Calculated properties

monoclinic titanium orthosilicate (TiSiO4) (C2, #5), fluorine substitutional on oxygen (site 4 of 5), 4.17% F; PBEsol; calculated widest gap near the Fermi level 3.793 eV; calculated gap between filled and empty levels 0.000 eV
monoclinic SnPtS4 (P2/m, #10), under -2.25% of biaxial strain in the (001) plane ({10-10} on the underlying hexagonal axes); PBEsol; calculated widest gap near the Fermi level 0.472 eV; calculated gap between filled and empty levels 0.472 eV
TiO2-II (Pbcn); MS2; calculated widest gap near the Fermi level 3.004 eV; calculated gap between filled and empty levels 3.004 eV [expt.: TiO2 (Pbcn): band gap 3.18 eV (powder, nanostructure, valence-loss EELS and UV-VIS diffuse reflectance)]
Ga4TeSe3 (P3m1); HSE06@PBE; calculated widest gap near the Fermi level 1.168 eV; calculated gap between filled and empty levels 1.168 eV
trigonal W2Se3Te (P-3m1, #164), neutral native tellurium interstitial, 36-atom cell; PBE+rVV10L; calculated widest gap near the Fermi level 0.463 eV; calculated gap between filled and empty levels 0.463 eV
monoclinic Zn3S2Se (Cm, #8), phosphorus substitutional on selenium (site 2 of 2), 1 in 6; PBE; calculated widest gap near the Fermi level 1.456 eV; calculated gap between filled and empty levels 0.000 eV
tetragonal Mg4ZnO5 (I4/m, #87), neutral missing oxygen atom (next to 4 Mg and 2 Zn), 40-atom cell; PBEsol; calculated widest gap near the Fermi level 2.210 eV; calculated gap between filled and empty levels 2.210 eV
rhombohedral Zn2SeTe (R3m, #160); PBEsol; calculated widest gap near the Fermi level 0.533 eV; calculated gap between filled and empty levels 0.533 eV [expt.: ZnSe0.5Te0.5 (alloy, F-43m): band gap 2.12 eV]